formula	symmetry	system	method	remark	result	measured
ZnCdNi4O8	F-43m	-	DFT (LDA)	-	formation energy -1.20 eV per atom	-
Ge1 Nb1 Si1 Ti1	No. 8	neutral H_i, 32-atom cell, from the pure elements	DFT-r2SCAN	-	formation energy 0.83 eV	-
In2GaPAs2	P3m1	neutral P-on-Ga antisite, 24-atom cell, from the pure elements	DFT-PBE	doubtful	formation energy 1.82 eV	-
chalcopyrite AgGaSe2	No. 122	Sb_Se, 6.25% Sb	DFT-PBEsol	doubtful	net spin moment of the cell 0.918 μB	-
ordered InP0.125As0.875	No. 121	neutral P_As (site 2 of 3), 32-atom cell, from the pure elements	DFT-PBE	doubtful: it includes the strain energy of another functional's geometry	formation energy -0.08 eV	-
K4ZnPAs	Cm	-	DFT-PBEsol	-	volume 34.5 Å³ per atom	-
Mo1 S2 Se2 Ti1	No. 156	neutral Mo_Ti, 24-atom cell	rev-vdW-DF2	-	density of states within about 0.4 eV of the Fermi level 0.357 states/eV per atom	-
ordered Sc0.5Al0.5N	No. 156	Si_Al (site 2 of 3), 16.7% Si	DFT-PBEsol	doubtful	net spin moment of the cell 0.312 μB; largest spin moment on one atom 0.047 μB	-
rutile VO2(0 0 1) surface	-	7.1 Å film	DFT-PBE	-	density of states within about 0.2 eV of the Fermi level 0.453 states/eV per atom; spin polarisation near the Fermi level 95.30 %; largest spin moment on one atom 0.991 μB	-
monoclinic ZrO2(0 0 1) surface	No. 14	7.8 Å film	PBE0@PBE	-	calculated band gap 6.55 eV	bulk ZrO2 (P21/c): band gap 5.5 eV
Mg1 Mn3 Na2 O8	No. 166	-	DFT-r2SCAN	-	largest spin moment on one atom 2.605 μB	-
InGaSe2	R3m	sheet, 2 layers	DFT (LDA)	doubtful	electron affinity 4.85 eV	-
Mg1 O6 Si2 Zn1	No. 146	-	SevenNet-0 (machine-learned potential)	-	volume 9.2 Å³ per atom	-
NiH	-	(001) film, about 11 Å thick, with Li for the outermost Ni	DFT-PBEsol	-	work function 3.08 eV	-
Cs2AgInCl6 double perovskite	No. 225	-	DFT-PBE	doubtful	mean electronic relative permittivity 3.647; long-wavelength refractive index (mean over directions) 1.910	-
beta-brass (CuZn)	Pm-3m	In substituting for Zn, 1 in 16	DFT-PBE	-	density of states within about 0.4 eV of the Fermi level 0.257 states/eV per atom	-
Pt1 Se3 Te1 Ti1	No. 8	-	DFT-r2SCAN	-	density of states within about 0.2 eV of the Fermi level 0.220 states/eV per atom	-
ordered Hf0.5Ti0.5N	No. 10	neutral V_N (site 1 of 4), 24-atom cell	DFT-PBE	-	mean outward shift of the defect site's first shell of neighbours 0.069 Å; largest shift of a host atom 0.151 Å	-
N5 Sc3 Y2(1 1 0) surface	No. 139	4.7 Å film	DFT-PBEsol	-	mean distance to the nearest neighbour 2.162 Å; distance between the film's outermost nuclei 2.379 Å; shortest distance between two atoms 2.074 Å	-
CsHSO4	P21/c	F substituting for O (site 3 of 4), 1 in 16	DFT-PBE	-	net spin moment of the cell 1 μB	-
WZ InP(10-10) surface	-	14.6 Å film	revPBE+D3(BJ)	doubtful: it includes the strain energy of another functional's geometry	surface energy 0.83 J/m²	InP (F-43m): surface energy 0.86 J/m² ((110) face, fracture surface energy)
InAlPAs	R3m	(11-20) surface, 6.1 Å film	DFT (LDA)	-	mean distance to the nearest neighbour 2.399 Å; distance between the film's outermost nuclei 4.563 Å; shortest distance between two atoms 2.312 Å	-
N2 Ta1 W1(11-20) surface	No. 156	4.5 Å film	DFT-PBEsol	-	density of states within about 0.2 eV of the Fermi level 0.365 states/eV per atom	-
Al1 As1 Bi1 Ga1(11-20) surface	No. 160	8.6 Å film	DFT (LDA)	-	electron affinity 4.25 eV	-
Pd1 S1 Se1	No. 19	neutral Se_S, 24-atom cell, from the pure elements	LAK	doubtful: it includes the strain energy of another functional's geometry	formation energy 0.39 eV	-
Al1 As3 Ga1 In1(0 1 0) surface	No. 44	4.2 Å film	DFT-PBEsol	-	ionization potential 5.27 eV	-
Cd1 Mg6 Se8 Zn1	No. 65	Na_Mg (site 2 of 2), 1 in 12	DFT (LDA)	-	lattice constant a 7.634 Å; lattice constant b 21.75 Å; lattice constant c 3.830 Å; mean distance from the doped site to its 6 nearest neighbours 2.811 Å; change in volume per atom 0.726 %	-
1T-SnSe2	No. 164	In_Sn, 1 in 9	PBE+D3(BJ)	doubtful	net spin moment of the cell 0.499 μB; largest spin moment on one atom 0.058 μB	-
Al1 Ga2 P3(1 0 0) surface	No. 119	7.7 Å film	DFT-PBE	doubtful: it includes the strain energy of another functional's geometry	surface energy 0.79 J/m²	-
InGaAlP3	Cm	(010) surface, 7.9 Å film	DFT-PBEsol	-	ionization potential 5.48 eV	-
Ga3PAs2	Imm2	(010) surface, 17.8 Å film	DFT-PBEsol	-	ionization potential 4.98 eV	-
LiMg7	P-6m2	Zr substituting for Li, 25% Zr	DFT-PBEsol	-	density of states within about 0.4 eV of the Fermi level 0.454 states/eV per atom	-